| Compound | Symmetry | Case | Method | Remark | Result | experimental value |
|---|---|---|---|---|---|---|
| ScN | P63mc | on the lattice of InN | DFT (PBE) | - | K0 83 GPa | ScN (Fm-3m): bulk modulus = 221 GPa (powder, synchrotron XRD in a diamond anvil cell to 53.9 GPa) |
| CdMgSe10Zn8 | #156 | - | HSE06@PBE | - | computed band gap Eg 1.87 eV | - |
| α-F2Pb | #62 | -0.5% biaxial strain parallel to (010) | SevenNet-0 (machine-learned potential) | - | cell volume per atom 16.7 Å^3/atom | unstrained F2Pb (Pnma): volume = 16.01 Å³/atom (diffraction) |
| Bi2TiAlO6 | Amm2 | - | DFT (PBEsol) | - | a 7.726 Å; cell parameter along the b axis 5.478 Å; c lattice constant 5.593 Å; mass per unit volume 8.260 g/cm^3; mean NN distance 1.958 Å | - |
| I3P3Sc8 | #12 | - | r2SCAN meta-GGA | - | electronic density of states near the Fermi level (within about 0.4 eV) 0.702 states/eV per atom | - |
| HfSSe | - | freestanding sheet, +1% in-plane biaxial strain | r2SCAN meta-GGA | - | E_vac − E_VBM 6.22 eV | - |
| Ga2SeS | P-6m2 | - | MACE-MPA-0+D3(BJ) (machine-learned potential) | - | cell volume per atom 23.5 Å^3/atom | - |
| GeNa2O3 | #36 | under 20 GPa | mBJ | doubtful | direction-averaged hole mass mh (harmonic mean) 1.957 mₑ | - |
| SiO2 | Fddd | - | DFT (PBEsol) | - | direction-averaged hole mass mh (harmonic mean) 2.346 mₑ | - |
| Be3HgO4 | #121 | - | r2SCAN meta-GGA | - | cell volume per atom 9.0 Å^3/atom | - |
| CrMnTe2 | #51 | initial space group: Pmma | r2SCAN meta-GGA | doubtful: it relaxed to a cell whose proportions differ from the given one's by over 8% | net spin moment 2.22 Bohr magnetons per atom | - |
| Cl6SnTl2 | #225 | -2.4% biaxial strain parallel to (001) | DFT-LDA | - | E_strained − E_unstrained 5.005 meV per atom; average in-plane normal stress (+ tensile, − compressive) -1.514 GPa | - |
| V6CoNi | Pm-3 | +3% uniaxial strain along [001] | DFT (PBE) | - | electronic density of states near the Fermi level (within about 0.2 eV) 1.065 states/eV per atom | - |
| B1 PbS | - | - | CHGNet 0.3.0 (machine-learned potential) | - | elastic tensor component C11 37.49 GPa; elastic tensor component C12 40.90 GPa; elastic tensor component C44 5.89 GPa | C11 = 127 GPa (rock salt, 300 K), C12 = 29.8 GPa (galena, single crystal, 298 K), C44 = 24.8 GPa (galena, single crystal, 298 K) |
| B2 AuZn | - | under +1.5% shear between [001] and [110] | MACE-MPA-0 (machine-learned potential) | without LO-TO splitting | highest phonon wavenumber at q = 0 (without LO–TO splitting) 131 cm^-1 | - |
| Ba3C | #193 | - | AM05 | - | ΔEf 0.32 eV atom⁻¹ | - |
| Ag3Sn | #221 | using the Pt3Sn cell parameters | r2SCAN meta-GGA | - | computed band gap Eg 0.00 eV | unstrained Ag3Sn (Pmmn): band gap = 0 eV (a metal, no gap) |
| C6Si5Zr | #156 | - | GFN1-xTB (tight binding) | - | direction-averaged hole mass mh (harmonic mean) 1.246 mₑ; elastic tensor component C11 350.1 GPa; elastic tensor component C12 111.8 GPa; elastic tensor component C13 78.78 GPa; elastic tensor component C33 347.1 GPa | - |
| ordered Cd0.5Zn0.5O | #123 | under 6 GPa | rev-vdW-DF2 | - | cell volume per atom 11.7 Å^3/atom | - |
| AlInGa2O6 | R3 | - | SevenNet-l3i5 (machine-learned potential) | - | ΔEf -2.01 eV atom⁻¹ | - |
| MoSe2 | - | sheet, +2.4% uniaxial strain in its plane, at right angles to a shortest lattice vector, other dimensions held | HSE03 | - | computed direct gap Eg,dir 1.747 eV | - |
| MoReS8W2 | #156 | under +1.5% shear between [1-100] and [0001] | rVV10 | - | electronic density of states near the Fermi level (within about 0.4 eV) 0.314 states/eV per atom; E_strained − E_unstrained 0.200 meV per atom; shear stress σs 0.226 GPa | - |
| BrI3S4Sb4 | #6 | - | PBE+D3(BJ) | - | direction-averaged hole mass mh (harmonic mean) 1.079 mₑ | - |
| Sc4GaN5 | Immm | - | r2SCAN meta-GGA | - | electron effective mass m* 0.32 mₑ | - |
| MoS2Se2W | #6 | - | GFN1-xTB (tight binding) | doubtful: it relaxed to a cell whose proportions differ from the given one's by over 8% | computed band gap Eg 1.38 eV | MoS2Se2W (alloy, P63/mmc): optical gap = 1.74 eV (nanostructure, UV-Vis absorbance) |
| Mg3O7Zn4 | #160 | R3m-type order, 43% pairs of dissimilar atoms | DFT (PBE) | - | relative energy vs. the R3m ordering with 29% heteroatomic pairs -3.432 meV per atom | - |
| CO2Sn2 | - | freestanding sheet | WC | - | E_vac − E_VBM 7.20 eV | - |
| Mo3W4 | #69 | - | EAM (force field) | - | lowest optical phonon frequency at Γ (imaginary shown as negative) 57.98 cm^-1 | - |
| F7K2Mn2Rb | #139 | +1% biaxial strain parallel to (001) | r2SCAN meta-GGA | not the ground state | net spin moment 0.83 Bohr magnetons per atom | - |
| NbCr2CN2 | P3m1 | - | r2SCAN meta-GGA | - | electronic density of states near the Fermi level (within about 0.2 eV) 0.337 states/eV per atom | - |
| Ge5SnO6 | - | sheet | r2SCAN meta-GGA | - | computed band gap Eg 3.09 eV | - |
| Pb2SeTe3Zn2 | #160 | - | DFT (PBE) | - | mass per unit volume 5.819 g/cm^3; mean NN distance 2.796 Å; a 4.429 Å; c lattice constant 50.76 Å; average of the 4 shortest interatomic distances from the Pb site 3.081 Å | - |